Calculated properties

HfTiO4 in P4/mmm by DFT (PBEsol) => calculated E_gap 1.36 eV; vs measured: HfTiO4 (orthorhombic, Pbcn): optical gap 3.42 eV (nanostructure, nanocrystalline sputtered film, allowed indirect transition, optical transmission)
Ge2Ga2Se5 in P-3m1 by DFT-LDA => atomic volume 20.8 A^3/atom
InGa2AlSb4 in R3m, -2% uniaxial strain along [11-20] by DFT-LDA => atomic volume 29.1 A^3/atom
SrCoOSe in Cmcm by SevenNet-l3i5 (machine-learned potential) => polycrystalline shear modulus in the Voigt-Reuss-Hill approximation 24.18 GPa, Hill Young's modulus EH 61.25 GPa
SnWO5 in I4mm, no. 107, at a pressure of 10 GPa by DFT (PBEsol) => volumetric strain -8.748 %
LuTaO4 in Immm, no. 71 by MACE-MPA-0+D3(BJ) (machine-learned potential) => bulk modulus 192 GPa
Zn2Al2O5 in P63/mmc, no. 194, at a pressure of 8 GPa by DFT (PBEsol) => cell length a 3.045 Å, c 22.04 Å, crystallographic density Dx 4.969 g/cc, average nearest-neighbour interatomic distance 1.889 Å, shortest O–neighbor distance in the first coordination shell 1.758 Å, d_max from O to its first coordination shell 1.978 Å
Ag3Sn in Pm-3m, no. 221 by DFT (PBE) (remark: doubtful) => mean Fermi speed 11.94 10⁵ m/s
MoReS4, two-dimensional structure by DFT (PBEsol) => formation energy per atom -0.67 eV per atom
LaAlO3 in P3m1, no. 156 by SevenNet-l3i5 (machine-learned potential) (remark: without LO-TO splitting) => ω_max(Γ) 729 cm-1
Au3Ga3Sn2 in Pmm2, no. 25 by DFT (PBE) => formation energy per atom -0.04 eV per atom
InAlO3 in Cm, no. 8, -1% (001) biaxial strain by revPBE+D3 => strain energy per atom 1.297 meV/atom, mean biaxial stress (tension positive) -1.845 GPa
Ge5SiN8 in I-4, no. 82, (001) biaxial strain, ε∥ = +3%, ε⊥ = 0 by HSE06@PBE => calculated E_gap 2.63 eV
BeSeO4 in I-4, no. 82 by LAK => calculated E_gap 5.13 eV
RuCo2NiSi8 in C2/m, no. 12, +1% (100) biaxial strain by DFT (PBEsol) => electronic DOS in a window of about ±0.4 eV centered on the Fermi energy 0.369 states/eV per atom, strain energy per atom 2.247 meV/atom, mean biaxial stress (tension positive) 2.869 GPa
InGaAlN3 in P3m1, no. 156, +2.25% (0001) biaxial strain by PET-OMat-S (machine-learned potential) => atomic volume 13.2 A^3/atom
HfNb2Fe2Al6 in Pmmn by DFT (PBE) => calculated band gap on the k-point mesh, which may exceed the true gap (0 if below 0.1 eV) 0.00 eV
WO3 in P4/nmm, no. 129 by DFT-LDA (remark: doubtful) => effective mass of electrons 0.24 mₑ; vs measured: WO3 (P21/c): electron mass 0.9 m_e (298 K, approximate value)
PbZnTe2 in R-3m, no. 166, at a pressure of 2 GPa by DFT (PBE) => calculated E_gap 0.00 eV
AgCuO2 in C2/m, no. 12, -3% (001) biaxial strain by PET-OMAD-S (machine-learned potential) => atomic volume 11.7 A^3/atom; vs measured: unstrained AgCuO2 (R-3m): volume 12.39 Å³/atom (diffraction)
SnSi7 in P-43m, +1.5% uniaxial strain along [110] by DFT (r2SCAN) => atomic volume 21.9 A^3/atom
W2AlNi in Pmm2, no. 25, at a pressure of 8 GPa by DFT (PBEsol) => atomic volume 13.7 A^3/atom
NiSi in Fm-3m, no. 225 by DFT (PBE) => atomic volume 13.3 A^3/atom; vs measured: NiSi (Pnma): volume 12.09 Å³/atom (diffraction)
Sc5CoSb3 in P63/mcm, no. 193 by MACE-MPA-0 (machine-learned potential) => bulk modulus 68 GPa
Ru4Ge3Sn in R3 by PET-OMat-S (machine-learned potential) => formation energy per atom -0.16 eV per atom
ZrTiSiGe in Pm, no. 6 by DFT (PBEsol) => shortest Zr–neighbor distance in the first coordination shell 2.654 Å, d_max from Zr to its first coordination shell 2.908 Å
HfGeN2 in P4/mmm by MACE-MPA-0 (machine-learned potential) (remark: without LO-TO splitting) => ω_max(Γ) 296 cm-1
HfGeO4 in P-4m2, no. 115, lattice fixed to that of HfTiO4 by hybrid DFT (HSE06) => calculated E_gap 2.30 eV
VH in Fm-3m, no. 225, lattice fixed to that of NiH by DFT (PBE) => electronic DOS in a window of about ±0.2 eV centered on the Fermi energy 0.701 states/eV per atom, mean Fermi speed 3.520 10⁵ m/s
TaSiC2 in Pm, no. 6 by revPBE => electronic DOS in a window of about ±0.4 eV centered on the Fermi energy 0.342 states/eV per atom
Ta2WGe6 in C222, no. 21, -3% strain applied along the [100] axis by DFT (PBE) => cell length a 4.809 Å, unit cell dimension b 8.724 Å, c 6.790 Å, crystallographic density Dx 11.44 g/cc, average nearest-neighbour interatomic distance 2.656 Å, shortest W–neighbor distance in the first coordination shell 2.653 Å
Ge2SSe in R-3m by MACE-MPA-0 (machine-learned potential) => polycrystalline shear modulus in the Voigt-Reuss-Hill approximation 32.61 GPa, Hill Young's modulus EH 83.86 GPa, elastic stiffness c11 106.3 GPa, elastic stiffness c12 35.96 GPa, elastic stiffness c13 53.01 GPa, elastic stiffness c33 90.23 GPa